DFT results

full-Heusler BiAuSr2 / DFT-r2SCAN / calculated electronic band gap: 0.67 eV
ErBa2PO6 (Fm-3m, cubic), uniaxially strained by +1.6% along [110] / DFT-HSE06 / calculated electronic band gap: 5.38 eV
CsClF6 (R-3m, rhombohedral) / DFT-HSE06 / calculated electronic band gap: 4.64 eV
Heusler ScPd2Sn (Fm-3m), +3% uniaxial strain along [001] / DFT-HSE06 / calculated electronic band gap: 0.00 eV [expt.: unstrained ScPd2Sn (Fm-3m): band gap = 0 eV (a metal, no gap)]
beta-Mo2HfO8 / B3PW91 / calculated electronic band gap: 4.67 eV
HgCoC4N4Se3S (P1, triclinic) / r2SCANh / calculated electronic band gap: 2.93 eV
LaLu3Te4F4 (Imm2) / DD-PBE0+SOC / calculated electronic band gap: 1.30 eV
Cd2PbS3 (Imm2, orthorhombic), uniaxially strained by +4.5% along [001] / DFT-HSE06 / calculated electronic band gap: 2.46 eV
BiTlO4 (Cmmm, orthorhombic) / DFT-HSE06 (remark: doubtful: a reported test of magnetic order or of stability may not show what is said of it) / calculated electronic band gap: 0.00 eV
Y3Sc2InN6 (P3m1) / DFT-HSE06 / calculated electronic band gap: 1.42 eV
L10 FeNi, +1.5% biaxial strain in (110), no Poisson relaxation / HSE03 / calculated electronic band gap: 0.00 eV
Zn3CdSe3Te (P3m1, trigonal), uniaxially strained by +1.5% along [11-20] / PBEsol+U / calculated electronic band gap: 0.00 eV
CuAl2-type NiTa2, (100)-plane biaxial strain: +1% / PBEsol+DMFT / calculated electronic band gap: 0.00 eV [expt.: unstrained NiTa2 (C16, I4/mcm): band gap = 0 eV (a metal, no gap)]
InSc6N7 (Immm, orthorhombic) / TASK / calculated electronic band gap: 1.24 eV
ordered Mg0.5Hg0.5S (I-42d, tetragonal) / DFT-HSE06 / calculated electronic band gap: 2.28 eV
MoSi2-type Au2Al (I4/mmm), +1% biaxial strain in the (110) plane / DFT-HSE06 / calculated electronic band gap: 0.00 eV [expt.: unstrained Au2Al (phase not stated): band gap = 0 eV (metallic, no gap)]